We ran DFT-r2SCAN on cubic perovskite SrNbO3 [Pm-3m] and found that its lattice parameter a is 4.038 Å, its density is 5.764 g/cm3 and its mean distance to the closest neighbouring atom is 2.186 Å. Experiment gives SrNbO3 (Pm-3m) a = 4.02 Å (cubic perovskite).